Computed values

Compound, Space group, System, Theory, Remark, Result, experiment
α-cristobalite silicon dioxide, -, -, DFT-PBE, without LO-TO splitting, highest Γ-point phonon frequency 1173 cm^-1, "highest zone-centre phonon 1196 cm⁻¹ (powder, infrared spectroscopy)"
In4BP5, Cm, -, DFT-r2SCAN, -, shortest bond length from In to its first coordination sphere 2.513 Å; longest In bond length in the first coordination shell 2.577 Å, -
RhPtCoFe, Pmmm, in the unit cell of FeCoPtNi, DFT (LDA), -, calculated bandgap energy 0.00 eV, -
AlGaCO, P63mc, in the unit cell of InAlCO, DFT-PBEsol, -, lowest q = 0 optical phonon frequency ν_opt (minus sign if imaginary) -67.68 cm^-1, -
HfVTiO6, P3m1, -, MACE-MPA-0 (machine-learned potential), -, V/N 9.9 A^3/atom, -
Ga8CoY2, P4/mmm, +1% uniaxial strain parallel to [001], DFT-PBE, -, V/N 18.4 A^3/atom, -
Zr2SnBaO6, P4/mmm, -, HSE06@PBE, -, calculated minimum direct energy gap 4.253 eV, -
Ni3S4, Fd-3m, -, optB88-vdW, -, calculated bandgap energy 0.00 eV, -
SbNbTe4, P-6m2, +2.4% uniaxial strain parallel to [1-100], PBE+D3(BJ), -, cell parameter a 3.732 Å; lattice parameter c 14.09 Å; calculated density 7.216 g/cc; average nearest-neighbor distance 2.902 Å; shortest bond length from Nb to its first coordination sphere 2.795 Å; longest Nb bond length in the first coordination shell 2.817 Å, -
Ga2InNAs2, P3m1, -, DFT-PBE, -, E_f 0.03 eV per atom, -
ordered W0.5Mo0.5Te2, -, "nanosheet, under an in-plane biaxial strain of -1%", PBEsol+SOC, -, density of states within about 0.2 eV of the Fermi energy 0.212 states/eV per atom, -
CdTeMoO6, P-421m, -, DFT (LDA), -, calculated minimum direct energy gap 3.114 eV, band gap 3.59 eV (tetragonal)
Hf2V, P-3m1, +1% biaxial strain in the (0001) plane, DFT-PBE, -, cell parameter a 3.175 Å; lattice parameter c 13.68 Å; calculated density 11.34 g/cc; average nearest-neighbor distance 2.801 Å; shortest bond length from Hf to its first coordination sphere 2.845 Å; longest Hf bond length in the first coordination shell 3.178 Å, -
Co2CuO3, P3m1, P = 16 GPa, CHGNet 0.3.0 (machine-learned potential), doubtful: it relaxed to a cell whose proportions differ from the given one's by over 8%, V/N 10.5 A^3/atom, -
CaBe2Ge2-type Pt2SrAs2, -, +1.5% uniaxial strain parallel to [100], DFT-PBE, -, strain energy Es 0.847 meV/atom; applied uniaxial stress (σ > 0 for tension) 1.010 GPa, -
Ba2TiRuO6, Pmm2, -, DFT-PBEsol, -, E_f -2.55 eV per atom, -
Ni2CuSn, Amm2, at 3 GPa, DFT-r2SCAN, -, density of states within about 0.2 eV of the Fermi energy 0.566 states/eV per atom, -
Cu3Co, Pm-3m, -, PET-OMat-S (machine-learned potential), -, V/N 11.6 A^3/atom, -
cubic perovskite calcium hafnate, Pm-3m, P = 6 GPa, DFT-r2SCAN, -, V/N 13.1 A^3/atom, -
ordered MoSe0.5S1.5, -, "nanosheet, under an in-plane biaxial strain of +0.8%", HSE06@PBE, -, calculated bandgap energy 2.00 eV, -
Sn3TiS4Te4, C2/m, "+1.8% shear, axes [100] and [010]", MACE-MPA-0 (machine-learned potential), -, strain energy Es 0.383 meV/atom; shear stress τ 0.238 GPa, -
Ti2TaWCo8, R3m, -1% biaxial strain in the (0001) plane, DFT-PBE, -, calculated bandgap energy 0.00 eV, -
α-iron(III) phosphate, -, -, DFT-PBEsol, not the ground state, maximum atom-resolved spin moment 3.915 Bohr magnetons, "FePO4 (Pnma): ordered moment 4.15 μB (for Fe, at 2 K, by neutron diffraction, on a powder)"
ordered Sc0.5In0.5N, Cm, -1.2% uniaxial strain parallel to [100], RPBE, -, calculated minimum direct energy gap 1.045 eV, -
brookite TiO2, Pbca, -, DFT (LDA), -, calculated bandgap energy 2.24 eV, band gap 3.1 eV (brookite)
TiVO4, P21/c, -2.4% uniaxial strain along [100], DFT (LDA), -, net magnetization 0.16 μB/atom, -
frohbergite (iron ditelluride), -, -, DFT-PBE, -, Hill-averaged shear modulus GH 70.60 GPa; E_VRH 168.5 GPa; Hill-averaged Poisson ratio 0.193; polycrystalline longitudinal elastic wave velocity vl 4.870 km/s; polycrystalline transverse sound velocity 3.003 km/s; θD^el 352.0 K, -
Gd5Ga2As, Amm2, -, PBE+U, -, maximum atom-resolved spin moment 7.070 Bohr magnetons, -
L21 Co2CrSi, -, -, vdW-DF-cx, -, density of states within about 0.2 eV of the Fermi energy 0.581 states/eV per atom; average Fermi velocity 1.789 10⁵ m/s; spin polarisation in the vicinity of the Fermi level 96.40 %; maximum atom-resolved spin moment 2.006 Bohr magnetons, -
scandium oxysulfide, P63/mmc, +1.5% uniaxial strain parallel to [1-100], rSCAN, -, hole conductivity effective mass (directional harmonic mean) 0.827 m0, -
Hf2Li6Se7, C2/c, -, SevenNet-0 (machine-learned potential), -, V/N 21.5 A^3/atom, -
ordered Hf0.2Ti0.8N, Immm, -, DFT (LDA), -, density of states within about 0.2 eV of the Fermi energy 0.398 states/eV per atom, -